DFT results

DFT (PBEsol) predicts that MgPtAs (space group F-43m) has an average volume per atom of 18.4 Å^3/atom.
r²SCAN+rVV10 predicts that Ba2BiO6Sc (space group Fm-3m) has an average volume per atom of 14.6 Å^3/atom.
r²SCAN+rVV10 predicts that Ac2ClNi2 (space group P-6m2) has an average volume per atom of 25.4 Å^3/atom.
DFT (r2SCAN) predicts that β-Sn-type indium monoantimonide has an average volume per atom of 27.6 Å^3/atom. Experimentally, InSb (F-43m) has a volume of 34.12 Å³/atom (diffraction).